{"compound": "RbGaSbH", "space_group": "P3m1", "method": "r2SCAN+D4", "remark": "doubtful: it includes the strain energy of another functional's geometry", "formation enthalpy [eV/atom]": -0.4}
{"compound": "HgMg2S2Se", "space_group": "Cm", "method": "r2SCAN", "K0 [GPa]": 55}
{"compound": "Mo2SiGe3", "space_group": "Cm", "method": "MACE-MPA-0 (machine-learned potential)", "remark": "without LO-TO splitting", "maximum zone-center phonon frequency (no LO-TO splitting) [cm⁻¹]": 310}
{"compound": "Ba3In2O6", "space_group": "I4/mmm", "method": "r2SCAN", "a-axis length [Å]": 4.207, "lattice constant c [Å]": 21.65, "mass per unit volume [g cm⁻³]": 6.392, "mean nearest-neighbor separation [Å]": 2.255, "average distance from In to its 5 nearest neighbors [Å]": 2.130, "measured": "a = 4.187, c = 21.704 Å (diffraction)"}
{"compound": "(10-11)-oriented W6Ni7 surface", "space_group": "R-3m", "system": "film thickness 8.0 Å", "method": "PBEsol", "electronic density of states near the Fermi level (within about 0.2 eV) [states/eV per atom]": 1.120}
{"compound": "Ba2TiRuO6", "space_group": "I4/mmm", "system": "neutral antisite Ti on the Ba sublattice (TiBa), 30 atoms per supercell, pure elements as reference", "method": "r2SCAN", "formation enthalpy [eV]": 1.7}
{"compound": "Na3AlAs2", "space_group": "Ibam", "system": "neutral Al vacancy (VAl), 48 atoms per supercell, pure elements as reference", "method": "LDA", "remark": "doubtful: it includes the strain energy of another functional's geometry", "formation enthalpy [eV]": 3.7}
{"compound": "(100)-oriented RhPt surface", "space_group": "P4/nmm", "system": "film thickness 10.9 Å", "method": "PBEsol", "electronic density of states near the Fermi level (within about 0.2 eV) [states/eV per atom]": 1.775}
{"compound": "Mn2Ga2Se5", "system": "Si substituting for Ga in a sheet, 25% Si", "method": "r2SCAN", "remark": "not the ground state", "electronic density of states near the Fermi level (within about 0.4 eV) [states/eV per atom]": 0.144, "spin polarization near EF [%]": -22.53, "net spin magnetic moment per cell [μB]": 19.77, "highest spin moment of any atom [μB]": 4.543}
{"compound": "(100)-oriented Cd3Hg2S3Se2 surface", "space_group": "C2", "system": "film thickness 9.4 Å", "method": "PBEsol", "EA [eV]": 4.7}
{"compound": "LaCo2Ga5", "space_group": "Immm", "method": "PET-OMat-S (machine-learned potential)", "remark": "without LO-TO splitting", "maximum zone-center phonon frequency (no LO-TO splitting) [cm⁻¹]": 321}
{"compound": "(11-20)-oriented KMnSbI6 surface", "space_group": "P312", "system": "film thickness 7.6 Å", "method": "r2SCAN", "remark": "doubtful: the result may have an error that comes from the set-up or the analysis", "highest spin moment of any atom [μB]": 4.520}
{"compound": "(010)-oriented Cu2HgGeSSe3 surface", "space_group": "Cm", "system": "film thickness 8.0 Å", "method": "HSE06", "VBM depth below vacuum [eV]": 6.3}
{"compound": "Cd2ZnSSe2", "space_group": "P3m1", "system": "Hg dopant on a Zn site (HgZn), 1 of 4 replaced", "method": "PET-OMAD-S (machine-learned potential)", "energy of substitution [eV]": 1.0}
{"compound": "Cs2K3CuBi2", "space_group": "R3m", "method": "PBEsol", "V/N [Å³/atom]": 39}
{"compound": "(11-20)-oriented CsScMnBr6 surface", "space_group": "P312", "system": "film thickness 13.6 Å", "method": "HSE06", "mean nearest-neighbor separation [Å]": 2.707, "film thickness (nucleus to nucleus) [Å]": 13.31, "separation of the closest pair of atoms [Å]": 2.436}
{"compound": "W2Ir5Pt", "space_group": "Amm2", "system": "neutral W vacancy (VW) (site 1 of 2), supercell of 32 atoms", "method": "PBEsol", "electronic density of states near the Fermi level (within about 0.4 eV) [states/eV per atom]": 0.567}
{"compound": "Ru2PtNiAl4", "space_group": "P4/mmm", "method": "OFR2", "electronic density of states near the Fermi level (within about 0.4 eV) [states/eV per atom]": 0.330}
{"compound": "Co2AlSi2", "space_group": "P-3m1", "system": "Mn dopant on an Al site (MnAl), 1 of 6 replaced", "method": "r2SCAN", "electronic density of states near the Fermi level (within about 0.4 eV) [states/eV per atom]": 0.341, "spin polarization near EF [%]": -2.67, "net spin magnetic moment per cell [μB]": 3.968, "highest spin moment of any atom [μB]": 3.380}
{"compound": "Ti4Cu2O", "space_group": "Fd-3m", "system": "Ag substituting for Cu, 1 in 8", "method": "PBEsol", "a-axis length [Å]": 11.36, "average bond length at the dopant site (12 nearest neighbors) [Å]": 2.746, "lattice volume change on a per-atom basis [%]": 1.591}
{"compound": "InAl3P3Sb", "space_group": "Pmm2", "system": "Sn dopant on an In site (SnIn), 1 of 4 replaced", "method": "r2SCAN", "a-axis length [Å]": 4.052, "b lattice parameter [Å]": 4.096, "lattice constant c [Å]": 11.48, "average bond length at the dopant site (4 nearest neighbors) [Å]": 2.571, "lattice volume change on a per-atom basis [%]": 0.158}
{"compound": "orthorhombic CoSe2", "space_group": "Pnnm", "system": "Ni substituting for Co, 1 in 8", "method": "PBEsol", "electronic density of states near the Fermi level (within about 0.4 eV) [states/eV per atom]": 0.701}
{"compound": "(001)-oriented TaNbGe surface", "space_group": "Pnma", "system": "film thickness 16.9 Å", "method": "PBEsol", "E_surf [J m⁻²]": 2.4}
{"compound": "La2Ir3Ga", "space_group": "R-3m", "system": "neutral La vacancy (VLa), supercell of 24 atoms", "method": "HSE06", "electronic density of states near the Fermi level (within about 0.4 eV) [states/eV per atom]": 0.415}